Computed values

Crystal & Space group & expt. & Functional & Result \\
\hline
ScCrPoO$_{6}$ & P$\bar{3}$1c & - & DFT (r2SCAN) & per-atom electron population of the occupied O(2p) states 4.9; centroid of the occupied O 2p PDOS (E$_{VBM}$ = 0) -3.47 eV \\
K$_{3}$AgH$_{4}$ & Imm2 & - & DFT (r2SCAN) & E$_{form}$ -0.15 eV atom⁻¹ \\
C10H5Cl2NO2 & P-1 & volume = 11.82 Å³/atom (173 K, diffraction) & r²SCAN+rVV10 & average volume per atom 11.0 Å³ per atom \\
Sr$_{3}$In$_{2}$Ga$_{3}$ & Cmcm & - & DFT (r2SCAN) & compression modulus 41 GPa \\
Hf2Ni5Cu2 & C2/m & - & DFT (r2SCAN) & Fermi-level density of states 0.55 per eV per atom \\
Ca$_{3}$Tl$_{5}$ & Cmcm & - & DFT (r2SCAN) & ρλ figure of merit along the worst transport axis 28.0 ×10⁻¹⁶ Ω m² \\
CuRhSe$_{2}$ & P2$_{1}$/m & - & r²SCAN shifted to the HSE06 gap & n(589 nm) at 51° from the a axis 4.06; refractive index at 589 nm at 33° to the c axis 4.33; index of refraction for b-polarized light (589 nm) 4.53 \\
K$_{5}$OI$_{2}$Br & Immm & - & r²SCAN+rVV10 & m$_{e}$* (DOS) 0.39 m0; CB effective density of states at 300 K 6.2e+18 per cm³; spacing of the two lowest CBs 1.52 eV; m$_{h}$ 2.0 m0; valence band DOS mass 6.7 m0; N$_{v}$ at 300 K 4.4e+20 per cm³ \\